LaScAl2O6 [Imm2], (100) surface, 10.6 Å film / HSE06 (remark: doubtful: the cells may differ in a second way, such as a distortion that only some of them made, so their differences needn't come from the stated change) / electron affinity (EA): 1.72 eV
(110)-oriented B1 calcium monoselenide surface, d_slab = 10.5 Å / revTPSS / electron affinity (EA): 2.43 eV [lab value: CaSe (Fm-3m): electron affinity = 2.32 eV (temperature dependence of conductivity and thermionic emission)]
ZnGa2S4 [R-3m], sheet, 2 layers / LDA / electron affinity (EA): 4.46 eV
(11-20)-oriented Cd2AsBr surface [P3m1], d_slab = 4.4 Å / PBEsol+D3(BJ) / electron affinity (EA): 3.68 eV
zinc monoxide (ZnO), (10-10)-cut slab, thickness ≈ 11 Å / WC / electron affinity (EA): 4.88 eV
(100)-oriented monoclinic gallia surface, d_slab = 18.2 Å / revPBE+D3(BJ) / electron affinity (EA): 4.95 eV [lab value: electron affinity = 4 eV (single crystal, (100) face, photoemission spectroscopy)]
calcium beryllium arsenide CaBe2As2 [P-3m1], (11-20)-oriented surface, d_slab = 11.4 Å / HSE06 / electron affinity (EA): 2.61 eV
(010)-oriented Pb5S4Te surface [C2/m], d_slab = 8.6 Å / HSE06 / electron affinity (EA): 3.26 eV
W2MoTeS2Se3, 2D sheet / HSE03 (remark: doubtful) / electron affinity (EA): 3.69 eV
(11-20)-oriented rhombohedral tetraaluminium tricarbide surface, d_slab = 5.0 Å / B3LYP / electron affinity (EA): 3.71 eV
BiSbSe3, sheet, under +1.5% of biaxial strain in its plane / HSE06 (remark: doubtful) / electron affinity (EA): 5.14 eV
germanium(II) sulfide (GeS) [R3m], (11-20)-oriented surface, d_slab = 3.8 Å / HSE06@PBE / electron affinity (EA): 3.64 eV [lab value: GeS (Pnma): electron affinity = 4.11 eV (photoemission ionisation energy minus band gap)]
cadmium zinc oxide CdZnO2 [Pmn21], (100)-oriented surface, d_slab = 10.2 Å / PBEsol / electron affinity (EA): 5.15 eV
zinc cadmium telluride ZnCdTe2 [I-42d], (110)-oriented surface, d_slab = 8.9 Å / PBEsol / electron affinity (EA): 3.64 eV
CuPt-ordered Ga2AsSb [R3m], (11-20) surface, 8.3 Å film / PBEsol / electron affinity (EA): 4.00 eV
(110)-oriented zinc orthosilicate phase II surface, d_slab = 7.5 Å / PBE / electron affinity (EA): 5.28 eV
cadmium(II) sulfide (CdS), (11-20)-cut slab, roughly 8 Å in thickness, outermost S sites occupied by Te / r2SCAN / electron affinity (EA): 3.73 eV
Sb2SeTe2 [R3m], 2D sheet, 3L / HSE06 (remark: doubtful) / electron affinity (EA): 5.25 eV
(100)-oriented Hg2ZnTeS2 surface [Imm2], d_slab = 8.6 Å / PBE / electron affinity (EA): 4.41 eV
In2GaP3 [I-4m2], (100) surface, 6.1 Å film / HSE06@PBE / electron affinity (EA): 4.56 eV
magnesium diiodide (MgI2), neutral I-site vacancy (V(I)) in a sheet, supercell size: 36 atoms / PBEsol / electron affinity (EA): 3.33 eV
Cu3In2AlO6 [C2/m], (100) surface, 21.1 Å film / SCAN / electron affinity (EA): 5.49 eV
HfSn3S4Se4 [Pm], 2D sheet, 2L / PBE+D3(BJ) (remark: doubtful) / electron affinity (EA): 5.63 eV
hafnium zirconate (HfZrO4) [Pc], (010)-oriented surface, d_slab = 10.1 Å / PBE / electron affinity (EA): 3.67 eV